Compound	Space group	System	experimental value	Method	Result
Rh2FeGa	Fm-3m, no. 225	-	-	r2SCAN	largest site-resolved magnetic moment 3.42 μ_B; saturation magnetization 0.97 T; absolute DOS spin polarization at EF 76 %; energetic preference for ferromagnetism over the lowest-lying alternative ordering 115 meV per magnetic atom
Li2MgSi	P-43m	(210) surface	-	r2SCAN	surface energy per unit area 0.89 J/m^2
B1 calcium telluride	-	-	bulk modulus = 41.8 GPa (rocksalt)	r²SCAN+rVV10	bulk modulus B 42 GPa
bismuth scandate	R3c, no. 161	-	-	HSE06	magnetic moment 0.00 μ_B/atom
ScAsS	P4/nmm	-	-	r²SCAN+rVV10	mean atomic volume 18.0 Å^3/atom
La4NiRh3	Pmm2, no. 25	-	-	r2SCAN	formation energy from the elements -0.66 eV/atom
ZrTi2	P6/mmm	(11-22) surface	-	r2SCAN	work function Φ 3.73 eV
SbHPOBr3F6	Pnma, no. 62	-	-	HSE06	calculated minimum direct band gap 5.08 eV
lanthanum zirconate pyrochlore	-	-	formation enthalpy = -4102 kJ/mol (powder, 298 K, high-temperature oxide melt drop solution calorimetry)	r²SCANh	formation energy from the elements -3.84 eV/atom
BaNiH4	Cmcm, no. 63	-	-	r2SCAN	crystal density 4.83 g/cc; energy relative to competing phases 33 meV atom⁻¹; atomisation energy per atom 3.06 eV/atom; N(EF) 0.03 per eV per atom
Pd3Te4	C2/m, no. 12	-	-	optB86b-vdW	mean atomic volume 23.4 Å^3/atom
Ni2GaGe3	C222_1, no. 20	-	-	r2SCAN	bulk modulus B 127 GPa
Ca3BN3	P4/mmm, no. 123	-	-	diffusion Monte Carlo on cohesion (with LDA's fixed nodes, against r²SCAN)	DMC correction to E_coh -0.17 eV/atom
Sb3AsTe3	R3m, no. 160	-	-	r2SCAN	crystal density 6.21 g/cc; energy relative to competing phases 33 meV atom⁻¹; atomisation energy per atom 2.53 eV/atom
Sn3Se4	Pbam, no. 55	-	-	r²SCAN+rVV10	bulk modulus B 26 GPa
Ba3Y2O6	I4/mmm	-	-	HSE06, with r²SCAN's spin-orbit correction	calculated bandgap of the PV cell absorber 3.99 eV
FePd6Au	P4/mmm	(001) surface	-	r2SCAN	surface energy per unit area 1.49 J/m^2
Cd3Se2S	Cc, no. 9	-	-	r²SCAN+rVV10	formation energy from the elements -0.74 eV/atom
ferropseudobrookite (iron dititanate)	-	-	-	PBEsol+DMFT at 600 K, paramagnetic	largest DMFT instantaneous on-site magnetic moment (z component) 3.86 μ_B; largest long-lived local moment along one axis in paramagnetic DMFT 3.80 μ_B; paramagnetic bandgap Eg calculated with DMFT 1.1 eV
Ba2NiH5	I4mm, no. 107	-	-	r2SCAN	shear modulus 22 GPa; Young's modulus 57 GPa
ordered BeGe0.5Si0.5N2	Pc, no. 7	-	-	r2SCAN	magnetic moment 0.00 μ_B/atom
(10-14) Ca2NI surface	R-3m, no. 166	-	-	r²SCAN+rVV10	VBM depth below vacuum 4.24 eV
B2 SmCd	-	-	-	r2SCAN	crystal density 8.00 g/cc; energy relative to competing phases -36 meV atom⁻¹; N(EF) 0.95 per eV per atom
ScCo2Al	Fm-3m, no. 225	-	-	r2SCAN	formation energy from the elements -0.42 eV/atom